Calculated properties

Within DFT-r2SCAN, Sn2La6C (#225) is found to have a modulus of rigidity of 21.4 GPa, a Young's modulus E of 55.0 GPa, a negative ratio of transverse to axial strain of 0.28, a calculated density of 6.65 g/cm^3, a modulus of hydrostatic compression of 42.6 GPa and an elastic anisotropy (universal index) of 0.74. Within r²SCAN+U, SrVO3 (P21/m) is found to have a modulus of rigidity of 42.0 GPa, a Young's modulus E of 108 GPa, a negative ratio of transverse to axial strain of 0.29, a calculated density of 4.09 g/cm^3, a modulus of hydrostatic compression of 77.9 GPa and an elastic anisotropy (universal index) of 1.5. When SrVO3 (Pm-3m) is measured, the shear modulus is 90 GPa and the Young's modulus is 224 GPa. Within DFT-r2SCAN, ZnS (P3m1) is found to have a modulus of rigidity of 35.7 GPa, a Young's modulus E of 92.9 GPa, a negative ratio of transverse to axial strain of 0.30, a calculated density of 4.13 g/cm^3, a modulus of hydrostatic compression of 78.5 GPa and an elastic anisotropy (universal index) of 0.57. When ZnS (F-43m) is measured, the Young's modulus is 73.8 GPa (multispectral grade, hot isostatically pressed) and the Poisson's ratio is 0.32 (295 K, Voigt-Reuss-Hill average of measured elastic constants). When ZnS (sphalerite, F-43m) is measured, the shear modulus is 31.5 GPa (298 K) and the bulk modulus is 77.1 GPa (298 K, adiabatic, from single-crystal constants). When ZnS (wurtzite, P63mc) is measured, the density is 4.102 g/cm³. AuAg2SiTe4 (#121) was studied in r²SCAN+rVV10, where its modulus of rigidity equals 11.3 GPa, its Young's modulus E equals 31.8 GPa, its negative ratio of transverse to axial strain equals 0.40, its calculated density equals 6.67 g/cm^3, its modulus of hydrostatic compression equals 54.2 GPa and its elastic anisotropy (universal index) equals 1.4. Within DFT-r2SCAN, LaAgAl (C2/m) is found to have a modulus of rigidity of 28.3 GPa, a Young's modulus E of 73.6 GPa, a negative ratio of transverse to axial strain of 0.30, a calculated density of 6.22 g/cm^3, a modulus of hydrostatic compression of 60.9 GPa and an elastic anisotropy (universal index) of 0.48. Zn3Mg (#166) was studied in DFT-r2SCAN, where its modulus of rigidity equals 36.5 GPa, its Young's modulus E equals 94.7 GPa, its negative ratio of transverse to axial strain equals 0.30, its calculated density equals 5.75 g/cm^3, its modulus of hydrostatic compression equals 77.8 GPa and its elastic anisotropy (universal index) equals 0.61. Within DFT-r2SCAN, Al5Ru6Ge (#65) is found to have a modulus of rigidity of 120 GPa, a Young's modulus E of 306 GPa, a negative ratio of transverse to axial strain of 0.28, a calculated density of 8.49 g/cm^3, a modulus of hydrostatic compression of 227 GPa and an elastic anisotropy (universal index) of 0.07. Mg2SnGeP4 (I-4) was studied in DFT-r2SCAN, where its modulus of rigidity equals 32.2 GPa, its Young's modulus E equals 83.3 GPa, its negative ratio of transverse to axial strain equals 0.29, its calculated density equals 3.21 g/cm^3, its modulus of hydrostatic compression equals 66.9 GPa and its elastic anisotropy (universal index) equals 0.78. Within DFT-r2SCAN, GaPt2ScCa (#119) is found to have a modulus of rigidity of 26.3 GPa, a Young's modulus E of 72.6 GPa, a negative ratio of transverse to axial strain of 0.38, a calculated density of 8.94 g/cm^3, a modulus of hydrostatic compression of 102 GPa and an elastic anisotropy (universal index) of 1.2. BaPb2IF5 (P4/nmm) was studied in DFT-r2SCAN, where its modulus of rigidity equals 16.3 GPa, its Young's modulus E equals 42.9 GPa, its negative ratio of transverse to axial strain equals 0.32, its calculated density equals 7.02 g/cm^3, its modulus of hydrostatic compression equals 38.4 GPa and its elastic anisotropy (universal index) equals 0.90. AlZn2Ni5 (#139) was studied in DFT-r2SCAN, where its modulus of rigidity equals 70.5 GPa, its Young's modulus E equals 188 GPa, its negative ratio of transverse to axial strain equals 0.33, its calculated density equals 8.31 g/cm^3, its modulus of hydrostatic compression equals 185 GPa and its elastic anisotropy (universal index) equals 3.8. Within DFT-r2SCAN, CuAgF6 (#148) is found to have a modulus of rigidity of 29.5 GPa, a Young's modulus E of 67.6 GPa, a negative ratio of transverse to axial strain of 0.15, a calculated density of 4.75 g/cm^3, a modulus of hydrostatic compression of 27.3 GPa and an elastic anisotropy (universal index) of 4.2.